Simulation summary

AlGa2Sc3N6 [Cm, No. 8], at 16 GPa / rev-vdW-DF2 / computed minimum vertical band gap 2.076 eV
PtSnS4 [P2/m, No. 10], at 2 GPa / vdW-DF-cx / average volume per atom 19 A^3/atom
H4AlNF4 [I4/mcm, No. 140] / r2SCAN+rVV10 (remark: doubtful: it includes the strain energy of another functional's geometry) / formation energy per atom -2.2 eV/atom
Sn2Mn3Ti3 [P-6m2, No. 187] / AM05 / average volume per atom 15 A^3/atom
WMoAl10 [P312], -1.5% uniaxial strain along [11-20] / PET-OMAD-S (machine-learned potential) / average volume per atom 15 A^3/atom
AlGaInN3 [P3m1, No. 156] / HSE06@PBE / computed minimum vertical band gap 1.555 eV
MoW3S6Se2 [P3m1, No. 156] / PBE+D3(BJ) / a-axis lattice constant 3.183 Å / length of lattice vector c 24.55 Å / volumetric mass density 7.690 g cm⁻³ / avg. NN distance r_NN 2.428 Å
Ag2Co2AlGaO6 [Pmm2] / RPBE (remark: not the ground state) / net spin moment 0.5 μB/atom
ZnCdMgO3 [P1, No. 1], P1 ordering, 69% unlike pairs / SCAN (remark: doubtful: it includes the strain energy of another functional's geometry) / relative energy vs. the Cm ordering with 50% heteroatomic pairs -21.23 meV/atom
low quartz (SiO2) / GW (G0W0@PBE) / computed minimum vertical band gap 9.067 eV [expt.: SiO2 (P42/mnm): optical gap = 8.75 eV (single crystal, 290 K, optical absorption threshold)]
AlScLa2O6 [R-3, No. 148], +1.6% isotropic strain within the (0001) plane / DFT-LDA / harmonic mean of the directional hole effective masses 0.988 m₀
NbTaAsP [Cm, No. 8], +2.4% uniaxial strain parallel to [010] / GGA-PBEsol / computed electronic band gap 0.0 eV